Simulation summary

Crystal; Space group; Theory; Result; measured
Heusler Pd₂TiIn; -; AM05; a-axis length 6.355 Å; a = 6.365 Å
CePt2; Fd-3m; B3LYP; atomic volume 20.6 Å³/atom; -